First-principles data

GGA-PBEsol gives SnSiGe₂ in P3m1 (P3m1 atomic arrangement with 17% mixed pairs) (remark: doubtful: it includes the strain energy of another functional's geometry) a total energy with respect to the P3m1 configuration with 33% unlike-atom pairs of -0.304 meV atom⁻¹. SevenNet-0 (machine-learned potential) gives Zr2WTiSi4 in Pm a volume per atom of 16.1 Å^3/atom. GGA-PBE gives MgCdZnTe₃ in P3m1 ((0001) in-plane biaxial strain of +0.5%) (remark: doubtful) a one-third of the trace of the high-frequency dielectric tensor of 7.694 and a mean long-wavelength refractive index of 2.774. When Sn (Fd-3m) at ambient pressure is measured, the volume is 34.19 Å³/atom (diffraction). GGA-PBEsol predicts that α-tin (under an applied pressure of 4 GPa) has a volume per atom of 32.3 Å^3/atom.